Computed values

Task: estimate the DFT-PBEsol result for V5Ge3 in P63/mcm.
Answer: V/N 13.6 Å^3/atom
Experimentally, V5Ge3 (P63/mcm) has a volume of 14.23 Å³/atom (diffraction).

Task: estimate the Stillinger-Weber (force field) result for Zn2SSe in Cm (+1% uniaxial strain along [100]).
Answer: V/N 21.5 Å^3/atom

Q: What does DFT-PBEsol give for Al2K2Se3S in Pm (remark: without LO-TO splitting)?
A: The maximum zone-center phonon frequency (no LO-TO splitting) is 479 cm⁻¹.

Q: What does DFT-HSE06 give for ScInB2N4 in I-42m?
A: The bulk elastic modulus is 226 GPa.

Q: What does HSEsol give for K5RbP2 in P3m1?
A: The effective mass of electrons is 0.18 m0.

Task: estimate the DFT-PBEsol result for tetragonal rutile VO2 (sheared by +3% between the [001] and [100] axes).
Answer: calculated band-gap energy 0.00 eV
In experiments on unstrained VO2 (P21/c), the band gap is 0.7 eV (300 K).

Task: estimate the DFT-r2SCAN result for ZnSn2Mg3O6 in P4mm (at a pressure of 1.5 GPa).
Answer: calculated band-gap energy 1.83 eV

Q: What does CHGNet 0.3.0 (machine-learned potential) give for ZnO in R3m ((10-10) biaxial strain, ε = -2%)?
A: The strain energy is 4.475 meV atom⁻¹ and the average in-plane stress (tensile positive) is -2.884 GPa.

Q: What does DFT-PBEsol give for MgPb4SeTe4 in I4/mmm?
A: The effective mass of electrons is 0.16 m0.

Q: What does DFT-PBEsol give for Nb7Ta4 in P-1 ((001) biaxial strain, ε = -1.5%)?
A: The electronic density of states near the Fermi level (within about 0.4 eV) is 1.373 states/eV per atom, the strain energy is 4.598 meV atom⁻¹ and the average in-plane stress (tensile positive) is -2.890 GPa.

Task: estimate the DFT-PBEsol result for Cd2Ge2PBi2As in P1 (P1 ordered phase, 67% dissimilar pairs).
Answer: energy relative to the C2 ordering -29.39 meV atom⁻¹

Task: estimate the DFT-PBEsol result for IrPtNi4Al6 in I4mm.
Answer: ΔEf -0.75 eV atom⁻¹

Task: estimate the MACE-MPA-0 (machine-learned potential) result for B2SbAs in P-4m2.
Answer: bulk elastic modulus 144 GPa

Q: What does SevenNet-l3i5 (machine-learned potential) give for Ag2Pt5Zr in I4/mmm (keeping the ZrPt5Cu2 lattice)?
A: The bulk elastic modulus is 289 GPa.

Q: What does DFT-PBEsol give for InTlPt4Hf4Sb2 in I-4?
A: The photon energy at which the absorption coefficient reaches 10 μm⁻¹ is 1.661 eV, the optical reflectivity at a wavelength of 589 nm is 52.26 %, the refractive index at 589 nm is 5.657, the 589 nm extinction coefficient is 1.754, the refractive index at 193 nm is 1.845 and the 193 nm extinction coefficient is 2.692.

Task: estimate the DFT (LDA) result for SnCuHf in P-62m (remark: doubtful: it includes the strain energy of another functional's geometry).
Answer: ΔEf -0.22 eV atom⁻¹